{"compound": "W2Nb5", "space_group": "R-3m", "method": "DFT-HSE06", "atomic volume [Å³/atom]": 17.1}
{"compound": "Cs5AgCl4", "space_group": "I4/mmm", "system": "ε_[001] = +1.6%, uniaxial", "method": "PET-MAD-S 1.6 (machine-learned potential)", "frequency of the lowest Γ-point optical mode (negative values denote imaginary frequencies) [cm⁻¹]": 17.58}
{"compound": "Cu3NCl2I", "space_group": "Pm", "method": "PBEsol+DMFT", "largest long-lived d-shell local moment in the paramagnetic state [μB]": 0.021, "largest instantaneous d-shell magnetic moment [μB]": 0.530, "quasiparticle mass enhancement factor m*/mb": 1.009}
{"compound": "corundum-type Ga2O3", "system": "under biaxial strain of -2.4% in the (10-10) plane", "method": "BLYP", "atomic volume [Å³/atom]": 10.3, "lab value": "unstrained Ga2O3 (C2/m): volume = 10.44 Å³/atom (273 K, diffraction)"}